Computed values

orthorhombic Ag1 Ni1 Y2 in Amm2 / RPA@r²SCAN / ΔEf: -0.36 eV per atom
tetragonal Cs2 Li2 S1 Se1 in P4mm / PET-OMat-S (machine-learned potential) / ΔEf: -1.19 eV per atom
tetragonal Ca2 Ge2 La4 N1 O1 in I4/mmm / HSE06 / ΔEf: -1.23 eV per atom
Cu2Si in Immm / PET-OMAD-S (machine-learned potential) / ΔEf: -0.07 eV per atom
orthorhombic Fe1 Hf1 Ti2 in Immm / AM05 (remark: doubtful: it includes the strain energy of another functional's geometry) / ΔEf: -0.19 eV per atom
LaScZn4 in P6/mmm / r2SCAN / ΔEf: -0.42 eV per atom
monoclinic ordered Sc2Te0.5Se2.5 in C2 / PET-OMAD-S (machine-learned potential) / ΔEf: -1.58 eV per atom
trigonal Hg1 Mg1 S3 Zn1 in P3m1 / LDA / ΔEf: -0.87 eV per atom
MnCoNi10 in C2/m / PET-OMat-S (machine-learned potential) / ΔEf: -0.04 eV per atom
rock-salt GaN in Fm-3m / LDA / ΔEf: -0.36 eV per atom [observed: GaN (P63mc): formation enthalpy = -130 kJ/mol (a quantity whose measured values have been debated)]
tetragonal Cu1 Ga1 Ni1 Pd1 in I-4m2 / r2SCAN / ΔEf: -0.34 eV per atom
trigonal La1 Li2 Na1 P2 in P-3m1 / PBEsol / ΔEf: -0.93 eV per atom
cubic As4 Si3 in P-43m / PET-OMAD-S (machine-learned potential) / ΔEf: -0.02 eV per atom
MoW2Ru9 in P-3m1 / PET-MAD-S 1.6 (machine-learned potential) / ΔEf: 0.03 eV per atom
rhombohedral Cd3 S4 Se1 Zn2 in R3m / AM05 / ΔEf: -0.61 eV per atom
rhombohedral Ag1 Au1 Ba1 Mg1 in R3m / MS-PBEl / ΔEf: -0.50 eV per atom